DFT results

rhombohedral Ca2AgAtO6 (space group R3, No. 146) | r²SCAN | volume: 14 Å3/atom
LaMg2InGe (space group I4mm) | r²SCAN | volume: 24 Å3/atom
hexagonal Cs3Cr2H9 (space group P63/mmc, No. 194) | r²SCAN | volume: 19 Å3/atom
tetragonal Ba2Bi3 (space group P4/mbm, No. 127) | r2SCAN+rVV10 | volume: 38 Å3/atom [experiment: Ba2Bi3 (Immm): volume = 38.43 Å³/atom (293 K, diffraction)]
tetragonal SrPdCuGe2 (space group I-4m2, No. 119) | r²SCAN | volume: 19 Å3/atom
MnCu15Au4 (space group P4/mmm) | r²SCAN | volume: 13 Å3/atom
orthorhombic Sr3PuN4 (space group Fmm2, No. 42) | r²SCAN | volume: 18 Å3/atom
monoclinic Sc12C5N (space group C2/m, No. 12) | r²SCAN | volume: 18 Å3/atom
Mg8Pt2Ag (space group Imm2) | r²SCAN | volume: 19 Å3/atom
Y2NiRhGa4 (space group Amm2) | r²SCAN | volume: 18 Å3/atom
MgSnTeO6 (space group P-31c) | r²SCAN | volume: 12 Å3/atom
hexagonal MgCo6AsP3 (space group P-6m2, No. 187) | r²SCAN | volume: 12 Å3/atom
orthorhombic NbV2Sn (space group Ama2, No. 40) | r²SCAN | volume: 17 Å3/atom
monoclinic C6H6BClO2 (space group P21/c, No. 14) | r2SCAN+rVV10 | volume: 11 Å3/atom [experiment: volume = 11.86 Å³/atom (133 K, diffraction)]
monoclinic Pt(HF2)F4 (space group C2/m, No. 12) | r2SCAN+rVV10 | volume: 12 Å3/atom
tetragonal TiRuRh2 (space group P4/mmm, No. 123) | r²SCAN | volume: 14 Å3/atom